Within DFT-PBEsol, Ga2BSb3 (P3m1) is found to have a compression modulus of 63 GPa.
ordered InP0.5As0.5 (No. 8) was studied in GFN1-xTB (tight binding), where its compression modulus equals 60 GPa.
Within PET-OMat-S (machine-learned potential), ordered Mg0.25Cd0.5Zn0.25Se (No. 44) is found to have a compression modulus of 46 GPa.
Within SevenNet-0 (machine-learned potential), Hf4CN (No. 13) is found to have a compression modulus of 162 GPa.
Within PET-OMat-S (machine-learned potential), TiTaRu2 (No. 123) is found to have a compression modulus of 225 GPa.
Within DFT (LDA), YScAlN3 (No. 156) is found to have a compression modulus of 215 GPa.
Within DFT (LDA), ScYO3 (R-3) (on the lattice of ScInO3) is found to have a compression modulus of 213 GPa.
rock-salt LiBr (Fm-3m) was studied in DFT-PBEsol, where its compression modulus equals 29 GPa. When it is measured, the bulk modulus is 23.8 GPa (rocksalt, 293 K).
Within MACE-MPA-0 (machine-learned potential), FeIrNi (Imm2) (remark: not the ground state) is found to have a compression modulus of 229 GPa.
Within DFT-PBE, gamma′-TaCo3 is found to have a compression modulus of 252 GPa.
CaPdBr6 (No. 148) was studied in DFT-PBE, where its compression modulus equals 20 GPa.
Within EAM (force field), Fe2Pt3Pd3 (No. 99) is found to have a compression modulus of 231 GPa.
Within MACE-MPA-0 (machine-learned potential), AsGa2Al3N6 (No. 8) is found to have a compression modulus of 139 GPa.
Within DFT-PBE, MoP (P-6m2) is found to have a compression modulus of 219 GPa. Experiment gives it a bulk modulus of 213 GPa (WC-type hexagonal, powder, 300 K, high-pressure synchrotron XRD).
Hg3S2Se (No. 156) was studied in DFT-PBE, where its compression modulus equals 47 GPa.
Within DFT (LDA), rutile-type WO2 is found to have a compression modulus of 336 GPa.
Within PET-OMat-S (machine-learned potential), Ni3Au3Sn2 (No. 6) is found to have a compression modulus of 124 GPa.
Within PET-MAD-S 1.6 (machine-learned potential), Ge4WZrO8 (No. 10) is found to have a compression modulus of 56 GPa.
Within revPBE, Ga3NP2 (No. 156) is found to have a compression modulus of 86 GPa.
Sr2PNbO6 (No. 123) was studied in SevenNet-l3i5 (machine-learned potential), where its compression modulus equals 151 GPa.
Within DFT-PBEsol, IrNi (No. 123) (at the lattice parameters of CoNi) is found to have a compression modulus of 669 GPa.
Within PET-MAD-S 1.6 (machine-learned potential), ordered InP0.5Sb0.5 (No. 160) is found to have a compression modulus of 52 GPa.
CsCl-type AgCd was studied in DFT-r2SCAN, where its compression modulus equals 89 GPa.
ordered HgS0.5Se0.5 (No. 186) was studied in Stillinger-Weber (force field), where its compression modulus equals 59 GPa.